Calculated properties

| formula | symmetry | case | measured | functional | remark | result |
|---|---|---|---|---|---|---|
| Si4C3Ge | Amm2, #38 | boron atom occupying a carbon lattice site (BC) (site 1 of 2), x_B = 16.7% | - | PBE | - | electronic DOS in a window of about ±0.4 eV centered on the Fermi energy 0.106 states/eV per atom |
| VSe (vanadium(II) selenide) | - | (11-20)-oriented film, thickness: approx. 7 Å | - | r²SCAN | not the ground state | electronic DOS in a window of about ±0.4 eV centered on the Fermi energy 0.652 states/eV per atom; degree of spin polarisation around EF 51.20 %; largest atomic spin magnetic moment 2.541 μ_B |
| InSc2N3 | P-3m1, #164 | (10-10) surface, 8.4-Å-thick slab | - | rev-vdW-DF2 | - | conduction band minimum below the vacuum level 3.78 eV |
| ordered Ge0.125Si0.875 | Cmm2, #35 | (010) surface, hydrogen-terminated film, 9.5 Å thick | - | PBEsol | - | conduction band minimum below the vacuum level 3.92 eV |
| PdPBr | P212121, #19 | - | - | PBE | - | a-axis length 5.767 Å; unit-cell edge length b 6.722 Å; unit-cell parameter c 6.750 Å; volumetric mass density 5.516 g/cm3; average distance from each atom to its closest neighbor 2.327 Å; average distance d_avg from P to the 4 nearest atoms 2.368 Å |
| WS2 (tungsten disulphide) | P63/mmc, #194 | iodine atom occupying a sulfur lattice site (IS), 1 of 16 replaced | - | LDA | doubtful: it includes the strain energy of another functional's geometry | substitution energy 2.25 eV |
| ordered CuGa0.5Al0.5O2 | Pnnm, #58 | - | - | PBEsol | without LO-TO splitting | highest-frequency Γ mode without LO–TO splitting 773 cm^-1 |
| Cu3InO2 | R-3m, #166 | - | - | PBEsol | - | a-axis length 5.697 Å; unit-cell parameter c 9.752 Å; volumetric mass density 6.133 g/cm3; average distance from each atom to its closest neighbor 1.936 Å; shortest interatomic contact 1.836 Å |
| rock-salt ThN | Fm-3m | - | volume = 17.01 Å³/atom (diffraction) | LDA | - | mean atomic volume 16.7 Å³ per atom |
| wolframite indium orthotantalate | P2/c, #13 | (001) surface, 7.8-Å-thick slab | - | r²SCAN | - | conduction band minimum below the vacuum level 3.69 eV |
| ordered In0.4Al0.2Ga0.4As | P1, #1 | - | - | vdW-DF | - | alloy formation enthalpy from the C2 parent compounds In2Ga3As5 and In2Al3As5 1.975 meV atom⁻¹ |
| TlVO3 (thallium(I) metavanadate) | Pbcm, #57 | (010) surface, 21.9-Å-thick slab | - | r²SCAN | - | conduction band minimum below the vacuum level 4.20 eV |
| AlGa2Sb3 | I-4m2, #119 | (100) surface, 8.8-Å-thick slab | - | PBE | - | computed minimum direct band gap 0.642 eV |
| InSb | Pa-3 | (001) surface, 11.9 Å film | InSb (F-43m): ionisation energy = 4.77 eV | PBE | - | valence band maximum below the vacuum level 4.27 eV |
| Ba2RbPCl2 | P-6m2, #187 | (11-20) surface, 6.7-Å-thick slab | - | PBE0@PBE | - | computed E_gap 1.70 eV |
| TiSi (titanium monosilicide) | - | (010)-oriented film, thickness: approx. 10 Å | - | SCAN | - | E_vac − EF 3.68 eV |
| BaCuP | P63/mmc | neutral H interstitial, 24-atom cell, from the pure elements | - | RPBE | doubtful: it includes the strain energy of another functional's geometry | formation energy E_f 0.21 eV |
| Ta2O5 (tantalum(V) oxide) | Pmmn, #59 | (100) surface, 9.7-Å-thick slab | - | PBE | - | valence band maximum below the vacuum level 6.13 eV |
| PtPdRb4C4 | C2/m, #12 | (010) surface, 8.0-Å-thick slab | - | PBEsol | - | specific surface energy 0.37 J/m² |
| ZnGa2S4 | I-42m | (101) surface, 18.6 Å film | - | GLLB-SC | - | computed E_gap 3.62 eV |
| Au2Ag | Immm, #71 | (010) surface, 4.1-Å-thick slab | - | PBEsol | - | E_vac − EF 5.19 eV |
| WRuO4 | P-421m | P substituting for O (next to 2 Ru and 1 W), 1 in 16 | - | optB86b-vdW | doubtful: it includes the strain energy of another functional's geometry | substitution energy 4.11 eV |
| MnRhS4 | P21/c, #14 | (010) surface, 11.0-Å-thick slab | - | PBEsol | doubtful | valence band maximum below the vacuum level 4.81 eV |
| α-titanium nitride iodide | Pmmn, #59 | selenium atom occupying an iodine lattice site (SeI), 1 of 8 replaced | - | PBE+D3(BJ) | - | a-axis length 3.420 Å; unit-cell edge length b 3.960 Å; unit-cell parameter c 8.917 Å; mean distance between the dopant and its 2 nearest neighbours 2.532 Å; lattice volume change on a per-atom basis -1.448 % |
| alpha-cristobalite silicon dioxide | - | (100) surface, 5.0-Å-thick slab | SiO2 (amorphous): mean surface energy = 0.259 J/m² (296 K, heat of solution) | LDA | doubtful: it includes the strain energy of another functional's geometry | specific surface energy 0.77 J/m² |
| NiRuSi2 | Pmn21, #31 | (100) surface, 7.5-Å-thick slab | - | r2SCAN+rVV10 | - | E_vac − EF 4.73 eV |
| ZnSiN2 (zinc silicon nitride) | R3m, #160 | (11-20) surface, 9.2-Å-thick slab | - | PBE | doubtful: it includes the strain energy of another functional's geometry | specific surface energy 0.91 J/m² |
| HfO2 (hafnium dioxide) | - | (100)-oriented film, ~12 Å thick, outermost O replaced by S | - | HSE06@PBE | - | computed E_gap 2.66 eV |
| CoFe2Mn | P4mm, #99 | (110) surface, 3.9-Å-thick slab | - | PBEsol | - | electronic DOS in a window of about ±0.2 eV centered on the Fermi energy 1.220 states/eV per atom; degree of spin polarisation around EF -39.71 %; largest atomic spin magnetic moment 3.369 μ_B |
| α-titanium | - | hafnium at a substitutional site (HfTi), biaxial ε∥ = +1.6% on (0001), doping level 1/36 | - | PBEsol | - | a-axis length 2.943 Å; unit-cell parameter c 4.557 Å; mean distance between the dopant and its 12 nearest neighbours 2.932 Å; lattice volume change on a per-atom basis 0.511 % |
| Co2CaAs2 | - | (101)-oriented film, about 11 Å thick, orientation given in the ordered crystal's axes, with phosphorus in place of the outermost arsenic | - | rVV10 | - | net magnetic moment μ 0.06 μB per atom |
| LaSe (lanthanum monoselenide) | - | (001)-oriented film, ~9 Å thick, outermost La replaced by Sc | - | WC | - | E_vac − EF 3.49 eV |